Simulation summary

At the r²SCAN level, YPt5 (P6/mmm, #191) (remark: doubtful) shows a density of states within about 0.2 eV of the Fermi level of 0.590 states/eV per atom.
At the PBE level, Pt shows a volume of 15.6 Å³ per atom. When it is measured, the volume is 15.09 Å³/atom (diffraction).
According to r²SCAN+D3(BJ), Sn4S3Se4Te (P3m1) (+3% uniaxial strain along [0001], other dimensions held) has a density of states within about 0.4 eV of the Fermi level of 0.117 states/eV per atom, an energy relative to the unstrained cell of 1.655 meV/atom and a uniaxial stress, positive in tension of 0.694 GPa.
According to LDA, GaB2As2P (Amm2, #38) has a calculated smallest direct gap of 0.403 eV.
At the PBEsol level, BaSrHf2O6 (Fm-3m, #225) shows a volume of 14.0 Å³ per atom.
At the PET-OMAD-S (machine-learned potential) level, SrHfPt2 (Amm2, #38) shows a bulk modulus of 61 GPa.
According to PET-OMAD-S (machine-learned potential), InGa2As2Bi (P3m1, #156) has a lowest optical phonon at the zone centre (negative if imaginary) of 32.45 cm⁻¹.
At the Stillinger-Weber (force field) level, CdHgZn2S4 (P3m1, #156) (+2% biaxial strain in the (0001) plane) shows an energy relative to the unstrained cell of 7.905 meV/atom and a mean in-plane stress, positive in tension of 2.794 GPa.
At the r²SCAN+rVV10 level, Pb3BrI5 (P3m1) shows an energy of formation of -1.04 eV per atom.
According to PBE, In4GaSb5 (Cm, #8) has a shortest distance from In to its first shell of neighbours of 2.858 Å and a longest distance from In to its first shell of neighbours of 2.878 Å.
At the MACE-MPA-0+D3(BJ) (machine-learned potential) level, Zr3GeO8 (Amm2, #38) shows a lowest optical phonon at the zone centre (negative if imaginary) of -36.89 cm⁻¹.
According to r²SCAN+rVV10, h-BN (P6_3/mmc, #194) (-4.5% biaxial strain in the (0001) plane) has a mean electron mass of 0.54 electron masses.